First-principles data

[GFN1-xTB (tight binding)] SnGe5C2 (Pmm2): volume per atom = 16 Å^3/atom
[SevenNet-0 (machine-learned potential)] La2OSe2 (Cmc21): volume per atom = 26 Å^3/atom
[r2SCAN+rVV10] InAlSe2 (Pnma): volume per atom = 27 Å^3/atom
[PET-OMAD-S (machine-learned potential)] NaHSe (Ama2): volume per atom = 21 Å^3/atom
[r2SCAN+D3(BJ)] ZnPbTe2 (P3m1): volume per atom = 34 Å^3/atom
[DFT-PBEsol] Al4AuCuCo4Ir2Mn4 (I-42m): volume per atom = 13 Å^3/atom
[PET-OMat-S (machine-learned potential)] PtPd2Yb (P4/mmm): volume per atom = 17 Å^3/atom
[OFR2] TiHf6Zr2 (Amm2): volume per atom = 21 Å^3/atom
[MACE-MPA-0 (machine-learned potential)] Co3RhIr2 (P3m1): volume per atom = 13 Å^3/atom
[EAM (force field)] Cu3Ag2Co2 (C2/m) (remark: doubtful: it relaxed to a cell whose proportions differ from the given one's by over 8%): volume per atom = 14 Å^3/atom
[SevenNet-0 (machine-learned potential)] CuCaO2 (Cmmm): volume per atom = 12 Å^3/atom
[SevenNet-l3i5 (machine-learned potential)] Cu2MgBa (R-3m): volume per atom = 26 Å^3/atom
[SevenNet-l3i5 (machine-learned potential)] GaSc3O (Cmcm): volume per atom = 17 Å^3/atom
[DFT-r2SCAN] Ag2TbSi2 (I4/mmm): volume per atom = 18 Å^3/atom [measured: volume 18.29 Å³/atom (diffraction)]
[DFT-HSE06] Cd2Rb3KCl4Br4 (Amm2): volume per atom = 34 Å^3/atom
[MACE-MPA-0 (machine-learned potential)] Hf3TiPt6Ni6 (Fmm2): volume per atom = 14 Å^3/atom
[PET-MAD-S 1.6 (machine-learned potential)] Pb16CaBa7 (Pm): volume per atom = 37 Å^3/atom
[MACE-MPA-0 (machine-learned potential)] NbVSb4 (Cm): volume per atom = 22 Å^3/atom
[PET-OMAD-S (machine-learned potential)] Zr3Pt (Pm-3n): volume per atom = 19 Å^3/atom
[DFT (LDA)] Sn2Si3C2Ge3 (I-4m2): volume per atom = 18 Å^3/atom
[DFT-r2SCAN] Li2RbKTe2 (P4mm): volume per atom = 31 Å^3/atom
[DFT-PBEsol] ZrHfN (P3m1): volume per atom = 16 Å^3/atom
[DFT-r2SCAN] Y6C2PS3 (C2/m): volume per atom = 20 Å^3/atom
[DFT-PBEsol] HfN (P63/mmc): volume per atom = 11 Å^3/atom [measured: HfN (Fm-3m): volume 11.53 Å³/atom (diffraction)]
[DFT-PBEsol] Ti2Si3Ge (C2): volume per atom = 14 Å^3/atom
[PET-MAD-S 1.6 (machine-learned potential)] Sc8TeS3 (I4mm): volume per atom = 22 Å^3/atom
[OFR2] RhNi2Cr (P4/mmm): volume per atom = 12 Å^3/atom
[DFT-r2SCAN] Mo4W4Nb3Ta3 (Cmmm): volume per atom = 17 Å^3/atom
[PET-OMat-S (machine-learned potential)] Nb2CrFe2Ru (C2/m): volume per atom = 14 Å^3/atom
[DFT-PBEsol] ZnZr2C (Cmcm): volume per atom = 16 Å^3/atom
[DFT-r2SCAN] PbTe3 (P4/nmm): volume per atom = 34 Å^3/atom
[DFT-r2SCAN] MoSiGe (Cmmm): volume per atom = 14 Å^3/atom